DFT results

Q: What does DFT-r2SCAN give for Ba3Sr2In4(10-11) surface (No. 164) (13.8 Å film)?
A: The calculated bandgap is 0.00 eV.

Task: estimate the DFT-HSE06 result for BaSrCl4 (No. 166).
Answer: calculated bandgap 6.64 eV

Q: What does HSEsol give for 1T-HfSe2 (P-3m1)?
A: The calculated bandgap is 1.07 eV.
Measurements on HfSe2 (P-3m1) find a band gap of 1.13 eV (n-type).

Task: estimate the DFT-r2SCAN result for Ni5S8 (No. 12).
Answer: calculated bandgap 0.00 eV

Q: What does DFT-HSE06 give for Ga2Si2O7 (No. 14)?
A: The calculated bandgap is 5.81 eV.

Q: What does mBEEF give for Co3RuCu2Al6 (No. 107)?
A: The calculated bandgap is 0.00 eV.

Q: What does HSEsol give for a (110)-oriented surface of scandium niobate (ScNbO4) (No. 15) (9.0 Å film)?
A: The calculated bandgap is 4.63 eV.
As measured, bulk ScNbO4 (monoclinic wolframite-type, P2/c) has a band gap of 4.8 eV (powder, UV-vis diffuse reflectance).

Task: estimate the PBEsol+SOC result for ZrMn2P2(100) surface (No. 139) (3.8 Å film).
Answer: calculated bandgap 0.00 eV